First-principles data

| formula | symmetry | case | theory | remark | result | expt. |
|---|---|---|---|---|---|---|
| rock-salt tin monophosphide | - | - | DFT-PBEsol | - | bulk elastic modulus 84 GPa | - |
| InAl2PAs2 | I-4m2, #119 | - | PET-OMat-S (machine-learned potential) | doubtful | orientation-averaged phonon thermal conductivity at 300 K 17.46 W/(m·K); 300 K lattice thermal conductivity (LTC) transverse to the c axis 20.41 W/(m·K); average lattice thermal conductivity of the isotopically pure crystal at 300 K 17.49 W/(m·K) | - |
| Nb2CGa MAX phase | P63/mmc | - | DFT-r2SCAN | - | E_form -0.6 eV per atom | - |
| LuAuGe | P63mc, #186 | - | DFT-r2SCAN | - | cell volume per atom 20 Å³ per atom | volume 19.68 Å³/atom (diffraction) |
| MgGa2GeN4 | I-4, #82 | - | vdW-DF-cx | doubtful | hole conductivity effective mass (directional harmonic mean) 0.464 m0 | - |
| PbGeSeTe | R3m, #160 | - | DFT-PBEsol | - | hole conductivity effective mass (directional harmonic mean) 0.113 m0; polycrystalline shear modulus in the Voigt-Reuss-Hill approximation 27.81 GPa; Young's modulus (Voigt–Reuss–Hill average) 68.94 GPa; elastic stiffness c11 90.25 GPa; elastic stiffness c12 22.00 GPa | - |
| fluorite-type PtGa2 | Fm-3m | - | DFT-PBEsol | - | room-temperature resistivity 11 μΩ·cm | resistivity 19.05 μΩ cm (single crystal, 293 K, four-probe) |
| CuIr | P-6m2 | - | vdW-DF-cx | - | lowest Γ-point phonon frequency excluding acoustic modes (imaginary reported as negative) 99.18 cm^-1 | - |
| GaAl2P2As | P3m1, #156 | (0001) plane strained biaxially by +3% | GFN1-xTB (tight binding) | - | cell volume per atom 23 Å³ per atom | - |
| lithium fluoride | - | - | DFT-PBE | - | polycrystalline shear modulus in the Voigt-Reuss-Hill approximation 48.30 GPa; Young's modulus (Voigt–Reuss–Hill average) 117.5 GPa; elastic stiffness c11 114.7 GPa; elastic stiffness c12 46.10 GPa; elastic stiffness c44 60.76 GPa | shear modulus 48.82 GPa (rock salt, 295 K, adiabatic, Hill average from single-crystal constants, ultrasonic pulse), Young's modulus 110 GPa, C11 114 GPa (single crystal, 298 K, adiabatic), C12 47.6 GPa (295 K), C44 63.64 GPa (NaCl type, single crystal, 298 K, adiabatic) |
| AlB2-type magnesium diboride | P6/mmm, #191 | [0001] axis strained by +1.6%, remaining dimensions unchanged | DFT-r2SCAN | - | density of states within about 0.2 eV of the Fermi energy 0.219 states/eV per atom; ⟨v_F⟩ 8.684 10⁵ m/s; direction-averaged Drude plasma frequency 7.016 eV; Drude plasma frequency for light polarized in the basal plane 7.281 eV; bare c-axis plasma frequency ω_p,c 6.453 eV; orientation-averaged ρλ product 9.483 10⁻¹⁶ Ω m² | MgB2 (P6/mmm): plasma energy 6.3 eV (roughly, along c, from the spectral weight below 1.7 eV, at room temperature, by ellipsometry and reflectivity, on a single crystal); unstrained MgB2 (P6/mmm): plasma energy 6.3 eV (in the basal plane, 295 K, ellipsometry and reflectivity) |
| ferroelectric lithium metaniobate | - | under 16 GPa | DFT-PBEsol | - | elastic stiffness c33 293.4 GPa; elastic stiffness c44 87.11 GPa; Poisson's ratio ν_H in the Hill approximation 0.300; v_L (polycrystal) 7.450 km s⁻¹; aggregate shear-wave velocity V_S 3.981 km s⁻¹; Debye temperature Θ_D from the average sound velocity 626.7 K | LiNbO3 (R3c) at ambient pressure: Debye temperature 503 K (diffraction, niobium-rich crystal, X-ray Debye-Waller factor); LiNbO3 (trigonal ferroelectric, point group 3m, R3c) at ambient pressure: C33 231 GPa (single crystal, 298 K, impedance spectroscopy resonance); LiNbO3 (trigonal, R3c) at ambient pressure: C44 60.1 GPa (single crystal, 293 K, ultrasonic), Poisson's ratio 0.261 (single crystal, 298 K, Hill average of single-crystal constants, adiabatic, ultrasonic pulse), longitudinal speed of sound 6.617 km/s (single crystal, 293 K, Hill average of single-crystal constants, adiabatic, resonance), transverse speed of sound 3.777 km/s (single crystal, 293 K, Hill average of single-crystal constants, adiabatic, resonance) |
| wurtzite BP | P63mc | - | PET-OMAD-S (machine-learned potential) | - | orientation-averaged phonon thermal conductivity at 300 K 431.9 W/(m·K); 300 K lattice thermal conductivity (LTC) transverse to the c axis 456.5 W/(m·K); κ_ph ∥ c at 300 K 382.6 W/(m·K); average lattice thermal conductivity of the isotopically pure crystal at 300 K 469.7 W/(m·K) | BP (F-43m): thermal conductivity 540 W/(m K), thermal conductivity 490 W/(m K) |
| ScInN2 | P-4m2 | -1.2% uniaxial strain along [001] | DFT-r2SCAN | - | calculated band-gap energy 1.7 eV | - |
| CuAu-ordered Ga0.5Al0.5N | P-4m2, #115 | - | PBEsol on HSE06 bands with spin–orbit coupling | - | orientation-averaged electron mobility at 300 K 938.5 cm²/(V s); electron mobility perpendicular to the c axis at 300 K 999.4 cm²/(V s); mobility of electrons parallel to the c axis at T = 300 K 816.7 cm²/(V s); average electron mobility μ_e parallel to the strain plane at 300 K 999.4 cm²/(V s); μ_e at 300 K (⊥ strained plane) 816.7 cm²/(V s); hole mobility μ_h at 300 K (averaged over directions) 63.23 cm²/(V s) | Ga0.5Al0.5N (alloy, P63mc): electron mobility 74 cm²/(V s) (film, 4.4e+18 carriers per cm³, n-type, Si-In co-doped), electron mobility 33.6 cm²/(V s) (film, doped, 1.4e+18 carriers per cm³, 295 K, Hall mobility, van der Pauw Hall effect); Ga0.5Al0.5N (alloy, wurtzite, P63mc): hole mobility 2.7 cm²/(V s) (film, 2.2e+17 carriers per cm³, p-type, Mg-doped, on AlN/sapphire template) |
| scheelite-type calcium selenate | - | - | DFT-PBEsol | - | cell volume per atom 12 Å³ per atom | - |
| rock-salt SrO | Fm-3m | -1% biaxial strain in the (111) plane | PBEsol+D3 | - | hole conductivity effective mass (directional harmonic mean) 0.790 m0; strain energy per atom 2.009 meV atom⁻¹; average in-plane normal stress (+ tensile, − compressive) -1.978 GPa | - |
| AlBAs2 | P-4m2 | - | MS2 | - | cell volume per atom 18 Å³ per atom | - |
| YGaN2 | P3m1, #156 | - | PET-OMat-S (machine-learned potential) | - | cell volume per atom 15 Å³ per atom | - |
| CuAl5 | P4/mmm | - | DFT-PBEsol | - | density of states within about 0.2 eV of the Fermi energy 0.399 states/eV per atom | - |
| rock-salt NaF | Fm-3m | at 6 GPa | DFT-PBEsol | - | unit cell dimension a 4.482 Å; theoretical density 3.098 g cm⁻³; average nearest-neighbour interatomic distance 2.241 Å; minimum first-shell coordination distance d_min of Na 2.241 Å; maximum distance from Na to its first-shell neighbors 2.241 Å; change in cell volume -9.178 % | NaF (Fm-3m) at ambient pressure: density 2.79 g/cm³ (293 K); NaF (villiaumite, rock salt, Fm-3m) at ambient pressure: a = 4.634 Å (298 K, X-ray diffraction) |
| WPtGe2 | Fm-3m | - | DFT-PBEsol | - | density of states within about 0.2 eV of the Fermi energy 0.265 states/eV per atom; ⟨v_F⟩ 6.614 10⁵ m/s; polycrystalline shear modulus in the Voigt-Reuss-Hill approximation 77.56 GPa; Young's modulus (Voigt–Reuss–Hill average) 206.5 GPa; elastic stiffness c11 352.8 GPa; elastic stiffness c12 128.9 GPa | - |
| MgCu2 | Fd-3m, #227 | - | MACE-MPA-0 (machine-learned potential) | - | E_form -0.1 eV per atom | formation enthalpy -33.55 kJ/mol (298 K) |
| TiAgAl2 | P-6m2, #187 | - | DFT-r2SCAN | - | bulk elastic modulus 114 GPa | - |